- Nb6CoRh (Pm-3), 1 + 1 superlattice: r2SCAN+rVV10 DOS within ~0.4 eV of EF 0.869 states/eV per atom
- Ta2NbMo3 (C2/m): v2-sregTM DOS within ~0.4 eV of EF 0.724 states/eV per atom
- Pd2Al (I4/mcm): HSE12s DOS within ~0.4 eV of EF 0.283 states/eV per atom
- CuAuS2F2 (P2/m), 1 + 1 superlattice: SCAN+rVV10 DOS within ~0.4 eV of EF 0.517 states/eV per atom
- Au2In3 (P-3m1): optB88-vdW DOS within ~0.4 eV of EF 0.364 states/eV per atom
- rock-salt ZrN (Fm-3m): PBEsol DOS within ~0.4 eV of EF 0.322 states/eV per atom, polycrystalline shear modulus in the Voigt-Reuss-Hill approximation 157.9 GPa, VRH-averaged elastic modulus E 396.5 GPa, elastic tensor component C11 583.5 GPa, elastic tensor component C12 113.5 GPa, elastic tensor component C44 120.4 GPa; vs experiment: shear modulus 159 GPa (NaCl type), Young's modulus 392 GPa (polycrystal, sound velocity), C11 471 GPa (295 K, neutron scattering), C12 88 GPa (rock salt), C44 138 GPa (rock salt)
- YSiGe (P2/c), 2/2 SL: HSE06 DOS within ~0.4 eV of EF 0.303 states/eV per atom
- CrFeIr2 (Pmm2): BEEF-vdW DOS within ~0.4 eV of EF 0.989 states/eV per atom
- MgFePt2 (Pmmm): TPSS DOS within ~0.4 eV of EF 0.506 states/eV per atom, spin polarization P close to the Fermi level -51.01 %, highest spin magnetic moment among all atomic sites 3.226 μ_B
- B19 TiPd (Pmma): mTASK DOS within ~0.4 eV of EF 0.906 states/eV per atom
- PtAu3 (R-3m): LDA DOS within ~0.4 eV of EF 0.406 states/eV per atom
- Fe2CoPdNi4 (Pmma), 2/2 SL: PBEsol DOS within ~0.4 eV of EF 0.814 states/eV per atom, spin polarization P close to the Fermi level -56.89 %, highest spin magnetic moment among all atomic sites 2.901 μ_B, MAE (positive for easy axis) 0.013 meV/atom, MAE density (easy axis if positive) 0.187 MJ/m³, local orbital moment on the most magnetic species 0.054 μ_B